Computed values

Q: What does PET-OMAD-S (machine-learned potential) give for ZnSnPbBr$_6$ in P312, No. 149 (pressurized to 8 GPa)?
A: The volume is 25.7 Å^3/atom.

Q: What does PBE+D3(BJ) give for ordered AlTe$_{0.25}$Se$_{0.375}$S$_{0.375}$ in P3m1, No. 156?
A: The volume is 24.6 Å^3/atom.

Q: What does PET-MAD-S 1.6 (machine-learned potential) give for CaGa$_4$O$_7$ in C2/c, No. 15?
A: The volume is 13.5 Å^3/atom.
Experiment gives CaGa4O7 (C2/c) a volume of 13.36 Å³/atom (diffraction).

Task: estimate the GGA-PBEsol result for SiO$_2$ in I4$_1$/amd, No. 141.
Answer: volume 8.6 Å^3/atom
In the lab, SiO2 (P3221) shows a volume of 13.03 Å³/atom (diffraction).

Q: What does GGA-PBE give for Ta$_2$Fe$_3$Ga in P6$_3$/mmc, No. 194?
A: The volume is 13.6 Å^3/atom.

Q: What does GGA-PBE give for ZrWN$_2$ in P$\bar{6}$m2, No. 187?
A: The volume is 11.3 Å^3/atom.

Q: What does GGA-PBEsol give for Nb$_3$Mo$_3$PtAl in Pmm2, No. 25 (under biaxial strain of -2.25% in the (100) plane)?
A: The volume is 15.4 Å^3/atom.

Task: estimate the DFT-LDA result for SrSbNO$_2$ in I4/mcm, No. 140.
Answer: volume 13.0 Å^3/atom

Task: estimate the GGA-PBEsol result for KYS$_2$ in R$\bar{3}$m, No. 166.
Answer: volume 25.1 Å^3/atom
In the lab, it shows a volume of 25.54 Å³/atom (293 K, diffraction).

Q: What does GGA-PBE give for H2ZrTeO6 in R-3 (at 8 GPa)?
A: The volume is 9.1 Å^3/atom.

Task: estimate the GGA-PBEsol result for 2H-SiC in P63mc (+1.2% uniaxial strain along [1-100]).
Answer: volume 10.4 Å^3/atom
Measurements on unstrained SiC (P63mc) find a volume of 10.34 Å³/atom (diffraction).

Q: What does GGA-PBE give for ordered Hf$_{0.5}$Zr$_{0.5}$N in P4/mmm, No. 123 (under biaxial strain of +1.6% in the (001) plane)?
A: The volume is 12.3 Å^3/atom.

Task: estimate the GFN1-xTB (tight binding) result for rock-salt TiC in Fm-3m.
Answer: volume 9.8 Å^3/atom
Experimentally, it has a volume of 10.13 Å³/atom (diffraction).

Task: estimate the PBE+D3(BJ) result for TiMo$_3$S$_8$ in Imm2, No. 44.
Answer: volume 17.4 Å^3/atom

Q: What does PET-OMAD-S (machine-learned potential) give for LaAgW$_2$O$_8$ in C2/m, No. 12 (under biaxial strain of -1% in the (001) plane)?
A: The volume is 13.9 Å^3/atom.

Task: estimate the SevenNet-l3i5 (machine-learned potential) result for β-Mg$_3$As$_2$.
Answer: volume 21.6 Å^3/atom
When Mg3As2 (Pn-3m) is measured, the volume is 22.70 Å³/atom (diffraction).

Task: estimate the MACE-MPA-0 (machine-learned potential) result for NbAs$_2$ in C2/m, No. 12.
Answer: volume 18.1 Å^3/atom
Experiment gives NbAs2 (C2/m) a volume of 18.01 Å³/atom (295 K, diffraction).

Q: What does GGA-PBEsol give for Al2PBi in P3m1?
A: The volume is 25.7 Å^3/atom.

Q: What does rVV10 give for Sc$_2$Ge$_2$Te$_5$ in P$\bar{3}$m1, No. 164 (under biaxial strain of -3% in the (0001) plane)?
A: The volume is 28.6 Å^3/atom.

Q: What does PET-MAD-S 1.6 (machine-learned potential) give for alpha-cristobalite GeO$_2$ in P4$_1$2$_1$2, No. 92 (under biaxial strain of -0.8% in the (001) plane)?
A: The volume is 14.5 Å^3/atom.
As measured, unstrained GeO2 (P42/mnm) has a volume of 9.22 Å³/atom (diffraction).

Task: estimate the PET-OMAD-S (machine-learned potential) result for TaW$_6$Mo in P2/m, No. 10.
Answer: volume 15.9 Å^3/atom

Task: estimate the GGA-PBE result for CuMgO2 in #156.
Answer: volume 12.0 Å^3/atom

Task: estimate the MACE-MPA-0 (machine-learned potential) result for ordered TiGe$_{0.5}$Si$_{1.5}$ in Amm2, No. 38.
Answer: volume 14.6 Å^3/atom

Task: estimate the PET-OMAD-S (machine-learned potential) result for CuAl2-type Zr$_2$Ni (under biaxial strain of +2% in the (001) plane).
Answer: volume 18.0 Å^3/atom
In the lab, unstrained Zr2Ni (I4/mcm) shows a volume of 18.47 Å³/atom (diffraction).